Calculated properties

- CsCl-type HfRu: LAK volume per atom 17.5 Å^3/atom [lab value: volume 16.90 Å³/atom (diffraction)]
- RuO2 in P42/mnm: r2SCAN+rVV10 (remark: in its own antiferromagnetic order) magnetization M 0.00 μB/atom